{"formula": "Li₅Ni₂H₁₃", "sg": "No. 83", "xc": "r2SCAN meta-GGA", "computed smallest direct gap [eV]": 2.00}
{"formula": "CsFe₂O₄", "sg": "No. 2", "xc": "r2SCAN+U", "formation enthalpy [eV atom⁻¹]": -1.6}
{"formula": "CsAu₃S₂", "sg": "No. 164", "xc": "r2SCAN+rVV10", "shear modulus [GPa]": 8, "Young's modulus of elasticity [GPa]": 20}
{"formula": "RbNi4S4", "sg": "Cmmm", "xc": "r2SCAN+rVV10", "remark": "the magnetic order is undecided", "magnetic moment per atom [μ_B/atom]": 0.0}
{"formula": "Ni₂FeTaO₆", "sg": "No. 146", "xc": "HSE06 hybrid DFT", "computed smallest direct gap [eV]": 3.56}
{"formula": "RbLi₂AsS₄", "sg": "No. 121", "xc": "r2SCAN+rVV10", "volume per atom [Å³/atom]": 23}
{"formula": "CoFeTa₄O₁₂", "sg": "No. 65", "xc": "r2SCAN+U", "computed smallest direct gap [eV]": 1.98}
{"formula": "Al₂Se₃", "sg": "No. 9", "experimental value": "band gap = 3.1 eV, density = 3.91 g/cm³ (monoclinic)", "xc": "HSEsol", "computed smallest direct gap [eV]": 2.92, "mass density [g/cm3]": 3.94, "energy above the convex hull of competing phases [meV per atom]": 29}